Simulation summary

Calculations on orthorhombic CrOCl (Pmmn) with DFT-PBE yield a density ρ of 3.15 g cm⁻³, an E_hull (compound itself excluded from the hull) of 23 meV per atom and an energy of cohesion of 4.49 eV per atom. Experimentally, it has a density of 3.5 g/cm³.
Calculations on tetragonal BaO2 with DFT-HSE06 yield a mean atomic volume of 16.6 Å³/atom. In the lab, BaO2 (I4/mmm) shows a volume of 16.52 Å³/atom (diffraction).
Calculations on monoclinic FeVO3(OH) (Cc) with r2SCAN+U yield a calculated band gap of 1.22 eV.
Calculations on cubic GdPd6Ag (Fm-3m) with DFT-r2SCAN yield a density ρ of 11.42 g cm⁻³, an E_hull (compound itself excluded from the hull) of 25 meV per atom, an energy of cohesion of 4.36 eV per atom and a density of states at the Fermi energy of 0.70 per eV per atom.
Calculations on Cs3CoCl5 (I4/mcm) with PBEsol+DMFT at 600 K, paramagnetic yield a max. local √⟨m_z²⟩ (DMFT) of 2.89 μ_B, a largest dynamically screened local magnetic moment along a single axis in the paramagnetic phase (DMFT) of 2.9 μ_B and a calculated energy gap of the paramagnetic state from dynamical mean-field theory of 4.5 eV.
With DFT-r2SCAN, we obtain for tetragonal HfCu4Ga3 (P4/mmm) a formation enthalpy of -0.13 eV per atom.
Calculations on FeAlO3 (R3c) with r2SCAN+U yield a formation enthalpy of -2.52 eV per atom.
Calculations on triclinic AuTeBr7 (P1) with rev-vdW-DF2 yield a formation enthalpy of -0.24 eV per atom.
With r2SCAN+rVV10, we obtain for orthorhombic K2CoO2 (Ibam) a mean atomic volume of 16.3 Å³/atom.
Calculations on RbKTlGa2 (I4/mmm) with DFT-r2SCAN yield a formation enthalpy of -0.20 eV per atom.
With DFT-r2SCAN, we obtain for Rb2AgC3 (R3m) a mean atomic volume of 29.6 Å³/atom.
With DFT-r2SCAN, we obtain for triclinic LuThPt2 (P-1) a mean atomic volume of 22.7 Å³/atom.
With r2SCAN linear response, Monte Carlo, we obtain for tetragonal Ca3CuO2F4 (P4/mmm) a Néel temperature from linear-response theory of 170 K.
Calculations on orthorhombic Zn2CoO4 (Imma) with DFT-PBE yield a mean atomic volume of 10.4 Å³/atom.
With DFT-r2SCAN, we obtain for cubic VMn2Zn (Fm-3m) a formation enthalpy of -0.18 eV per atom.
Calculations on hexagonal NbFeB (P-62m) with r2SCAN, by a search for non-collinear orders yield a net magnetisation with non-collinear spins allowed of 0.00 μB per formula unit.
Calculations on rhombohedral LiY2CuTe4 (R3m) with DFT-r2SCAN yield a calculated band gap of 0.91 eV.
With r2SCAN+rVV10, we obtain for monoclinic Fe2VBr6 (P2/m) a density ρ of 4.83 g cm⁻³, an E_hull (compound itself excluded from the hull) of 41 meV per atom and an energy of cohesion of 3.48 eV per atom.
Calculations on triclinic CsCrO3F (P-1) with DFT-r2SCAN yield a reaction energy for O2 evolution of 0.57 eV per molecule and a weight fraction released as O2 in the first step of 1.9 %.
Calculations on orthorhombic CeIrAl (Pnma) with DFT-r2SCAN yield a mean atomic volume of 19.7 Å³/atom.
With DFT-HSE06, we obtain for Ba2HfReO6 (P4/mmm) a net magnetization of 0.00 μB per atom.
With DFT-r2SCAN, we obtain for monoclinic K2VO2(AsO4) (P21) a density ρ of 2.76 g cm⁻³, an E_hull (compound itself excluded from the hull) of 21 meV per atom and an energy of cohesion of 4.72 eV per atom.
Calculations on rhombohedral TaOF3 (R3m) with r2SCAN+rVV10 yield a density ρ of 5.19 g cm⁻³, an E_hull (compound itself excluded from the hull) of 69 meV per atom and an energy of cohesion of 6.14 eV per atom.
With DFT-r2SCAN, we obtain for monoclinic Ag5CuPt2O8 (P2/m) a formation enthalpy of -0.42 eV per atom.
With r2SCAN+rVV10, we obtain for rhombohedral Cr3Te4 (R-3m) (remark: the magnetic order is undecided) a maximum atomic magnetic moment μ_max of 3.66 μ_B, a μ_0M of 0.66 T, a spin polarization ratio at the Fermi energy (absolute value) of 97 % and a ferromagnetic stabilization energy relative to the lowest competing magnetic order of 1 meV per magnetic atom. When Cr3Te4 (monoclinic, C2/m) is measured, the ordered moment is 2.68 μB (single crystal, for Cr, 3 K, field-dependent magnetization M(H)) and the saturation moment per atom is 0.986 μB.
With DFT-HSE06, we obtain for trigonal K3YIr2O9 (P-3m1) a calculated lowest direct bandgap of 1.71 eV and a density ρ of 6.20 g cm⁻³.
Calculations on triclinic ordered AsSe0.5S0.5 (P1) with DFT-HSE06 yield a calculated lowest direct bandgap of 1.74 eV.
Calculations on tetragonal SrLaCoO4 (P4/nmm) with r2SCAN+U yield a mean atomic volume of 14.2 Å³/atom.
With DFT-r2SCAN, we obtain for tetragonal Ni2ZnAl (P4/mmm) a density ρ of 7.47 g cm⁻³, an E_hull (compound itself excluded from the hull) of -2 meV per atom, an energy of cohesion of 4.06 eV per atom and a density of states at the Fermi energy of 0.48 per eV per atom.
Calculations on Ca3O(CN2)2 (P-3m1) with PBEsol, on the structure from r2SCAN, of the electrons alone yield a n (PBEsol) of 1.884 and an optical birefringence from the PBEsol functional of 0.385.
Calculations on orthorhombic NaV2O4 (Cmcm) with DFT-r2SCAN yield a density ρ of 4.51 g cm⁻³, an E_hull (compound itself excluded from the hull) of 36 meV per atom and an energy of cohesion of 5.64 eV per atom.
Calculations on hexagonal NaCuSe (P63/mmc) with HSE06+D3 (remark: without LO-TO splitting) yield a top zone-centre optical mode of 232 cm-1.